Calculated properties

* trigonal V2YbK3O8 in P-3m1: HSE06 (remark: 4f levels left out) computed gap between filled and empty levels 4.848 eV
* trigonal Al3Cu3Ir2(11-20) surface in P3m1, 6.2 Å thick: r2SCAN work function 4.71 eV
* tetragonal CoCs3Cl5 in I4/mcm: DD-RSH-CAM computed widest gap near the Fermi level 7.819 eV, computed gap between filled and empty levels 7.819 eV, largest spin moment on one atom 2.786 μB; vs experiment: ordered moment = 3.2 μB (tetragonal, for Co, neutron diffraction)
* monoclinic ordered In0.25Al0.75As0.25Sb0.75 in Cm: r2SCAN+SOC mean electron effective mass 0.12 m_e
* orthorhombic SnAu3Mg2Sr3(010) surface in Amm2, 13.5 Å thick: r2SCAN+D3(BJ)+SOC density of states within about 0.2 eV of the Fermi level 0.577 states/eV per atom
* AgNbSeS2 in Cmc21: LDA (remark: doubtful: it includes the strain energy of another functional's geometry) energy of mixing from AgNbSe3 and AgNbS3 in the Cmcm structure -6.309 meV/atom
* trigonal Al3BN2P2 in P3m1, neutral vacant P site (3-fold site), cell size N_atoms = 32: LDA density of states within about 0.4 eV of the Fermi level 0.123 states/eV per atom
* hexagonal Sn3RhIr2Mg3 in P-62m, neutral Rh interstitial, 27-atom host supercell, chemical potentials taken from the elemental phases: PBEsol formation energy 1.78 eV
* MnAs2F12 in P-1: r2SCAN net magnetic moment 0.33 μB/atom
* orthorhombic SnZrSe4 in Imm2, 2D sheet, 1 layer thick: r2SCAN+rVV10 mean distance to the nearest neighbour 2.587 Å, height between the outermost atoms 4.387 Å, lattice constant a 3.790 Å, lattice constant b 5.610 Å
* orthorhombic Al2TiLa3O9 in Cmmm, neutral vacant O site (site 2 of 4), cell size N_atoms = 30: PBEsol density of states within about 0.4 eV of the Fermi level 0.250 states/eV per atom, spin polarisation near the Fermi level 32.79 %, net spin moment of the cell 1.926 μB, largest spin moment on one atom 0.560 μB
* rhombohedral V2MgCa2O8 in R-3m: r2SCAN (remark: doubtful) hole mass (harmonic mean over directions) 1.829 m_e
* trigonal ZnMo2 in P-3m1: r2SCAN volume 15.1 Å³/atom
* hexagonal digallium trisulfide: rVV10 (remark: doubtful: it includes the strain energy of another functional's geometry) formation energy -0.76 eV/atom; vs experiment: Ga2S3 (Cc): formation enthalpy = -516 kJ/mol, or -1.07 eV/atom (298 K, thermochemical tables)
* tetragonal cerium(IV) orthosilicate (CeSiO4) in I41/amd, (110)-oriented surface, 4.9 Å thick: mTASK electron affinity 5.24 eV
* MgPd7As2Te2 in I4/mmm, neutral Te-on-Pd antisite (6-fold site), 24-atom cell, from the pure elements: HSE06 (remark: doubtful: it includes the strain energy of another functional's geometry) formation energy 2.07 eV
* tetragonal Co2LuGe2(100) surface in I4/mmm, 3.9 Å thick: r2SCAN work function 4.48 eV
* orthorhombic HgCd2S2Se(100) surface in Cmc21, 18.9 Å thick: PBEsol ionization energy 5.67 eV
* monoclinic Ag5Pt6 in C2/m: r2SCAN+SOC computed band gap 0.00 eV
* hexagonal AuSrAs(11-20) surface in P63/mmc, 4.5 Å thick: PET-MAD-S 1.6 (machine-learned potential) surface energy 0.79 J/m2
* rhombohedral Zr2HfSrN4 in R3m, Mo-on-Zr substitution (site 2 of 2), 1-in-8 replacement: r2SCAN+SOC (remark: doubtful: it includes the strain energy of another functional's geometry) substitution energy 3.16 eV
* SbAsO3 in P21/c, sheet, 3 layers: r2SCAN+rVV10 computed band gap 4.03 eV
* hexagonal CuHf6Te2 in P-62m: PBEsol formation energy -0.42 eV/atom
* orthorhombic Mg2SrO3(010) surface in Immm, 4.1 Å thick: HISS+SOC computed band gap 5.07 eV
* Ti2TeSe6 in C2/m, sheet, 3 layers: r2SCAN+D3(BJ)+SOC electron affinity 5.28 eV
* ScAuZnIn in F-43m, (110) surface, 11.7 Å film: HISS+SOC (remark: doubtful: it includes the strain energy of another functional's geometry) surface energy 0.96 J/m2
* orthorhombic zinc diphosphide (ZnP2) in Pna21, (100)-oriented surface, 13.8 Å thick: r2SCAN surface energy 0.61 J/m2
* hexagonal Sn2Fe3Ge in P6/mmm, In-on-Ge substitution, 1-in-6 replacement: r2SCAN (remark: not the ground state) lattice constant a 5.150 Å, lattice constant c 4.559 Å, mean distance from the doped site to its 6 nearest neighbours 2.651 Å, change in volume per atom 0.924 %
* monoclinic PtCuSr3O6 in C2/c: r2SCAN (remark: not the ground state) lattice constant a 9.346 Å, lattice constant b 9.742 Å, lattice constant c 6.687 Å; vs experiment: a = 9.324, b = 9.729, c = 6.697 Å (293 K, neutron powder diffraction, on the paper's own axes)
* monoclinic ordered Ga0.75Al0.25As0.5Sb0.5(010) surface in Cm, 4.2 Å thick: PBEsol ionization energy 5.13 eV
* monoclinic ordered Sc2Hf0.5Ti1.5Ir3 in Cm: r2SCAN formation energy -1.01 eV/atom
* Ca5MnSe6 in C2/m: LDA largest spin moment on one atom 4.738 μB